Calculated properties

- tetrataenite (FeNi): WC cell volume per atom 11 Å³ per atom [experimental value: volume = 11.49 Å³/atom (diffraction)]
- Ca2Zr2Ni3O8 in I4/mmm, on the lattice of Sr2Zr2Ni3O8: DFT-PBEsol N(E) within ~0.4 eV of E_F 0.456 states/eV per atom
- O1-nickel dioxide in P-3m1, No. 164, -0.75% biaxial strain parallel to (0001): PBE+D3(BJ) lowest Γ-point phonon frequency excluding acoustic modes (imaginary reported as negative) 485.5 1/cm
- NiCuO4, 2D slab, in-plane strain: +3%, biaxial: DFT-HSE06 net magnetic moment μ 0.2 Bohr magnetons per atom